orthorhombic AgSCN: theory against experiment

Volume
- calculated, PET-OMAD-S+D3(BJ) (machine-learned potential): 17.93 Å³/atom
- calculated, MACE-MPA-0 (machine-learned potential): 21.74 Å³/atom
- calculated, PET-MAD-S 1.6 (machine-learned potential): 20.22 Å³/atom
- calculated, HISS: 21.57 Å³/atom
- calculated, PET-OMat-S (machine-learned potential): 21.8 Å³/atom
- calculated, DFT-PBEsol: 19.57 Å³/atom
- calculated, DFT (LDA): 18.08 Å³/atom
- calculated, MACE-MPA-0+D3(BJ) (machine-learned potential): 20.12 Å³/atom
- calculated, DFT (r2SCAN): 20.23 Å³/atom
- calculated, hybrid DFT (HSE06): 21.73 Å³/atom
- lab: 20.16 Å³/atom (diffraction)